Experiment gives ZnO (P63mc) a density of 5.61 g/cm³ (bulk). When tetragonal zinc monoxide (P42/mnm, no. 136) is calculated with DFT (r2SCAN), the calculated density is 5.439 g cm⁻³, the average nearest-neighbor distance ⟨dNN⟩ is 1.943 Å, the unit cell dimension a is 5.528 Å, the cell length c is 3.252 Å and the mean bond length between the Zn site and its 4 nearest neighbours is 1.977 Å.

When monoclinic W3NbSi8 (P2/m, no. 10) is calculated with MS2 (remark: doubtful: it includes the strain energy of another functional's geometry), the heat of formation is -0.23 eV per atom.

In experiments on unstrained VAu4 (I4/m), the ordered moment is 1 μB (for V, pulsed-field magnetization). We ran DFT (PBEsol) on tetragonal VAu4 (I4/m, no. 87) (ε_biax = -1.2% in the (110) plane) and found that its electronic density of states near the Fermi level (within about 0.2 eV) is 0.976 states/eV per atom, its spin polarisation of the electronic states near the Fermi level is 70.73 % and its maximum atom-resolved spin moment is 1.830 μ_B.

We ran DFT (PBEsol) on hexagonal InAl3C3 (P-6m2, no. 187) and found that its unit cell dimension a is 3.404 Å, its cell length c is 9.433 Å, its calculated density is 4.067 g cm⁻³, its average nearest-neighbor distance ⟨dNN⟩ is 2.018 Å, its distance from aluminum to the closest atom in its first coordination shell is 1.965 Å and its largest Al–ligand distance in the first coordination shell is 2.129 Å.

We ran vdW-DF-C09 on La2Ba2CuO6 (I4/mmm) (on the lattice of Tl2Ba2CuO6) and found that its electronic density of states near the Fermi level (within about 0.4 eV) is 0.140 states/eV per atom.

We ran CHGNet 0.3.0 (machine-learned potential) on La2CoHfO6 (Fm-3m) (remark: not the ground state; without LO-TO splitting) and found that its highest-frequency Γ mode without LO–TO splitting is 793 cm-1.

When orthorhombic CuBiF4 (Cmmm, no. 65) is calculated with DFT (PBEsol), the calculated density is 6.338 g cm⁻³, the average nearest-neighbor distance ⟨dNN⟩ is 2.096 Å, the unit cell dimension a is 6.664 Å, the unit-cell edge length b is 7.149 Å, the cell length c is 3.833 Å and the mean bond length between the Cu site and its 6 nearest neighbours is 2.220 Å.

When monoclinic NaSc2AuO4 (C2/m, no. 12) (-1.6% [100] uniaxial strain) is calculated with MACE-MPA-0 (machine-learned potential), the average volume per atom is 14.3 Å3/atom.

Experimentally, AuTe2Cl (Cmcm) has a = 4.02, b = 11.867, c = 8.773 Å (diffraction, on the paper's own axes). We ran DFT (PBE) on orthorhombic AuTe2Cl (Cmcm, no. 63) (-0.5% [100] uniaxial strain) and found that its unit cell dimension a is 4.095 Å, its unit-cell edge length b is 12.54 Å, its cell length c is 8.801 Å, its calculated density is 7.165 g cm⁻³, its average nearest-neighbor distance ⟨dNN⟩ is 2.845 Å and its distance from chlorine to the closest atom in its first coordination shell is 3.241 Å.

We ran DFT (PBEsol) on a freestanding sheet of HfPbTe2Se2 (remark: doubtful) and found that its work function φ is 5.27 eV.

When trigonal MoSTe (P3m1, no. 156) (ε_biax = -2% in the (0001) plane) is calculated with rVV10, the unit cell dimension a is 3.333 Å, the cell length c is 26.93 Å, the calculated density is 6.552 g cm⁻³, the average nearest-neighbor distance ⟨dNN⟩ is 2.570 Å, the distance from molybdenum to the closest atom in its first coordination shell is 2.443 Å and the largest Mo–ligand distance in the first coordination shell is 2.744 Å.

When trigonal GeSi5 (P3m1, no. 156) (ε_biax = +2% in the (0001) plane) is calculated with GFN1-xTB (tight binding), the theoretical smallest valence-to-conduction band gap at the same k-point is 0.710 eV.

When trigonal Cu6S3SeTe2 (P3m1, no. 156) is calculated with DFT (PBE), the average volume per atom is 20.5 Å3/atom.

When a freestanding sheet of W3Se5S (both in-plane lattice constants changed by +0.5%) is calculated with DFT (PBE), the strain energy per atom is 0.745 meV per atom and the avg. in-plane σ2D (tension > 0) is 0.741 N/m.

We ran r²SCAN+rVV10 on orthorhombic TaW3Te8 (Imm2, no. 44) and found that its theoretical band-gap energy is 0.00 eV.

When Cu (Fm-3m) is measured, the volume is 11.83 Å³/atom (diffraction). When hcp copper is calculated with MACE-MPA-0 (machine-learned potential), the average volume per atom is 12.0 Å3/atom.

We ran DFT (PBEsol) on Pb2GeSn (R3m) and found that its average volume per atom is 34.4 Å3/atom.

When triclinic FeNi2As2O9 (P1, no. 1) is calculated with PBE+U, the heat of formation is -1.43 eV per atom.

Experimentally, ZrC (Fm-3m) has a shear modulus of 172 GPa (single crystal, 298 K, carbon-deficient, C/Zr 0.89-0.94), a Young's modulus of 382 GPa (cubic, 293 K), a C11 of 472 GPa (rock salt, single crystal), a C12 of 99 GPa (rock salt, single crystal), a C44 of 159.3 GPa (single crystal, 298 K, carbon-deficient, ZrC0.89 to ZrC0.94) and a Poisson's ratio of 0.196 (cubic, polycrystal, 293 K). When B1 zirconium(IV) carbide is calculated with MACE-MPA-0 (machine-learned potential), the G_VRH is 187.9 GPa, the polycrystalline Young's modulus (Hill) is 459.8 GPa, the C11 is 528.4 GPa, the C12 is 151.7 GPa, the C44 is 187.6 GPa and the Poisson's ratio (Hill) is 0.224.

Experimentally, GaP (F-43m) has a shear modulus of 56.5 GPa, a Young's modulus of 140 GPa, a C11 of 141.2 GPa (zincblende, single crystal, 300 K, n-type, 1-8e16 cm-3), a C12 of 62.53 GPa (single crystal, 300 K), a C44 of 71.2 GPa and a Poisson's ratio of 0.31 (single crystal). We ran PET-MAD-S 1.6 (machine-learned potential) on 3C-gallium monophosphide and found that its G_VRH is 49.71 GPa, its polycrystalline Young's modulus (Hill) is 123.0 GPa, its C11 is 123.2 GPa, its C12 is 55.55 GPa, its C44 is 64.34 GPa and its Poisson's ratio (Hill) is 0.237.

We ran PW91 on NbTaC2 (P4/mmm) and found that its electronic density of states near the Fermi level (within about 0.2 eV) is 0.347 states/eV per atom, its mean Fermi velocity ⟨vF⟩ is 8.455 10⁵ m/s, its G_VRH is 230.4 GPa, its polycrystalline Young's modulus (Hill) is 556.2 GPa, its C11 is 605.1 GPa and its C12 is 228.6 GPa.

When PbZnSSe (R3m) (on the lattice of PbSnSSe) is calculated with DFT (PBEsol), the average nearest-neighbor distance ⟨dNN⟩ is 2.649 Å and the mean bond length between the Zn site and its 6 nearest neighbours is 2.886 Å.

We ran MACE-MPA-0 (machine-learned potential) on trigonal Ga6Al2SbAs7 (P3m1, no. 156) and found that its bulk modulus K is 66 GPa.

We ran DFT (PBE) on tetragonal IrCo2Ga3 (P4/mmm, no. 123) and found that its magnetic moment is 0.10 μB/atom.